DFT results

In3P2As(11-20) slab (space group P3m1, trigonal), 8.5 Å slab by r2SCAN+D3(BJ) -> electron affinity 3.89 eV
SnCdSSe (space group R3m), sheet, 2 layers by LDA (remark: doubtful) -> electron affinity 4.64 eV
BiSbTe3 (space group R3m), sheet, 3 layers by LDA (remark: doubtful) -> electron affinity 4.76 eV
Ge2Si (space group I-4m2), (100) surface, 4.0 Å film, hydrogen-capped by vdW-DF2 -> electron affinity 3.30 eV
Y2Si3N4O3 melilite(100) slab, 11.5 Å slab by WC -> electron affinity 2.86 eV
In2SeS (space group P-3m1), sheet, 2 layers by PBE+D3 -> electron affinity 4.51 eV
SrCd2As2 (space group P-3m1), (10-11) surface, 10.2 Å film by PBE -> electron affinity 3.19 eV
Y2HfO5 (space group Cmcm), (001) surface, 16.3 Å film by PBE -> electron affinity 1.28 eV
BiInI2Br4 (space group P1), sheet, 1 layer by LDA -> electron affinity 4.55 eV
titanium(IV) oxide (TiO2) (space group P6222, hexagonal), (11-20) face, 12.4 Å slab by HSE06 -> electron affinity 3.57 eV [experiment: TiO2 (phase not stated): electron affinity 4.1 eV (from conduction band minimum versus vacuum)]
rock salt strontium monoselenide(110) slab (space group Fm-3m, cubic), 11.0 Å slab by PBE0@PBE -> electron affinity 1.78 eV [experiment: SrSe (Fm-3m): electron affinity 1.77 eV (temperature dependence of conductivity and thermionic emission)]
2H-MoTe2 (space group P63/mmc), sheet, 1 layer by HSE03 -> electron affinity 3.74 eV [experiment: MoTe2 (P63/mmc): electron affinity 4.14 eV (film, 5.6 nm, UPS valence edge combined with the Tauc gap)]
SnPb3O4, 2D form by HSE06 (remark: doubtful) -> electron affinity 2.37 eV
berndtite (stannic sulfide) (space group P-3m1, trigonal), 2D form, 4 layers thick by r2SCAN+D3(BJ) -> electron affinity 5.18 eV [experiment: SnS2 (P-3m1): electron affinity 4.2 eV]
Hf2Se3S, 2D form by PBEsol -> electron affinity 5.11 eV
LiNbS3 (space group R-3), (11-20) surface, 9.2 Å film by PBEsol -> electron affinity 5.49 eV